Calculated properties

Compound; Symmetry; Case; Theory; Calculated lowest direct band-gap energy E_dir [eV]; expt.
Hf2ZrTiO8; C222, #21; -; PBEsol; 3.002; -
Sr2CP2Cl2; C2/m, #12; -; PW91; 1.718; -
Ca5ZnO6; P-6m2, #187; -; HSE06@PBE; 3.991; -
WMoSe4; P-3m1, #164; at 6 gigapascals; HSE06@PBE; 2.058; WMoSe4 (alloy, P63/mmc) at ambient pressure: smallest direct gap 1.6 eV (80 K, reflectance)
MoSeTe; R3m; -; PBE0@PBE; 2.508; -
low-temperature germanium disulphide; Fdd2, #43; -; HSE06; 3.518; -
YTe2I2; -; sheet; r²SCAN+SOC; 1.362; -
Sc2In2Al3N7; R3m, #160; -1% (0001) biaxial strain; PBEsol; 1.412; -
AlB3N4; P3m1, #156; -; PBE; 4.892; -
chromium disilicide; P6_422, #181; [0001] axis strained uniaxially by +1.2%; HSEsol; 1.614; unstrained CrSi2 (P6222): smallest direct gap 0.67 eV (optical absorption)
Al3PAs2; P3m1, #156; +0.5% (0001) biaxial strain; LDA; 1.962; -
wurtzite indium monophosphide; -; -; HSE06; 1.112; InP (P63mc): band gap 1.42 eV (nanostructure, 300 K, photoluminescence)